Benchmark for CeAu2In4 (Pnma)

Volume. In the lab it is 22.78 Å³/atom (293 K, diffraction). Calculations give 23.21 Å³/atom with r2SCAN meta-GGA.